Computed values

C$_6$Cl$_4$S$_4$ (#14)
functional: PBEsol+D3(BJ)
electron effective mass m*: 1.45 m_0

C$_7$H$_7$ClO$_4$ (#2), at 2 GPa
functional: r2SCAN+D3(BJ)
remark: doubtful: two programs disagree under rVV10
lattice constant c: 12.66 Å
(V − V$_0$)/V$_0$: -10.12 %
measured: C7H7ClO4 (P-1): a = 3.729, b = 8.243, c = 13.056 Å (single crystal, 120 K, single-crystal diffraction, on the paper's own axes)

LuLa$_5$Sb$_6$ (#12)
functional: DFT-r2SCAN
formation enthalpy: -1.47 eV per atom

CdZnCsBO$_3$Cl$_2$ (#146), at 0.5 GPa
functional: DFT-HSE06
calculated bandgap: 4.82 eV

Zn$_2$Ir$_2$NbTiMg$_2$ (#115)
functional: SevenNet-0 (machine-learned potential)
volume per atom: 15.9 Å³ per atom

AlCoRuZr (#216)
functional: DFT-HSE06
remark: doubtful: the cell isn't fully relaxed
formation enthalpy: -0.69 eV per atom

Al$_2$CdB$_6$ (#191)
functional: SG4
min. optical phonon freq. at Γ (imag. as negative): 175.4 cm^-1

C$_6$H$_2$Br$_2$N$_2$O (#19)
functional: rVV10
electron effective mass m*: 4.07 m_0

Ag$_7$Pt$_3$ (#12), +1.5% biaxial strain in the (001) plane, other dimensions held
functional: DFT-HSE06
calculated bandgap: 0.00 eV

lithium metaarsenite (LiAsO$_2$) (#11)
functional: HSE06+D3
calculated lowest direct bandgap: 4.146 eV

C$_4$H$_4$GaI$_3$N$_2$ (#2)
functional: HSE06+D3(BJ)
remark: doubtful
harmonic mean of the directional hole effective masses: 1.980 m_0

GaB$_2$As$_3$ (#186), -1% biaxial strain in the (0001) plane
functional: PET-OMat-S (machine-learned potential)
volume per atom: 16.6 Å³ per atom

Ni$_3$PdTi$_2$HfP$_4$ (#6), on the lattice of HfTi2PdNi3As4
functional: DFT-r2SCAN
bulk modulus: 101 GPa

magnesium pyrovanadate (Mg$_2$V$_2$O$_7$) (#12)
functional: DFT-r2SCAN
isotropic aggregate V$_S$: 3.825 km/s
elastic-constant Debye temperature T$_D$: 557.0 K

AlGa$_2$Ni$_4$Lu (#166), +0.5% biaxial strain in the (10-10) plane
functional: SG4
density of electronic states g(E) within roughly 0.2 eV on either side of the Fermi level: 0.483 states/eV per atom

C$_{22}$H$_{17}$N (#5), at 2 GPa
functional: r2SCAN+D3(BJ)-ATM
volume per atom: 8.4 Å³ per atom
measured: C22H17N (C2) at ambient pressure: volume = 9.67 Å³/atom (133 K, diffraction)

AgNi (#51)
functional: DFT-r2SCAN
volume per atom: 13.9 Å³ per atom

ScLaGeN$_2$O$_2$ (#156)
functional: DFT-r2SCAN
electron effective mass m*: 0.65 m_0

PdRhCoY$_4$ (#10)
functional: DFT-PBEsol
density of electronic states g(E) within roughly 0.4 eV on either side of the Fermi level: 0.599 states/eV per atom
isotropic shear modulus μ (Hill approximation): 33.28 GPa
VRH-averaged elastic modulus E: 88.46 GPa
ν$_H$: 0.329
polycrystalline P-wave velocity: 4.367 km/s
isotropic aggregate V$_S$: 2.204 km/s

GaCrZrC (#156)
functional: DFT-r2SCAN
density of electronic states g(E) within roughly 0.4 eV on either side of the Fermi level: 0.368 states/eV per atom
spin polarization P close to the Fermi level: 18.91 %
largest single-site spin moment (m$_{max}$): 2.078 μ_B

Mn3Si (P63/mmc)
functional: DFT-PBEsol
remark: not the ground state
magnetization M: 0.99 Bohr magnetons per atom

CsKBi3 (Fmmm)
functional: MS-PBEl
remark: doubtful: it includes the strain energy of another functional's geometry
formation enthalpy: -0.28 eV per atom

Pt$_3$Mn$_5$ (#123)
functional: DFT-PBEsol
remark: doubtful
formation enthalpy: -0.17 eV per atom

VBr3, sheet, on the lattice of VCl3
functional: DFT-HSE06
ionization potential: 7.03 eV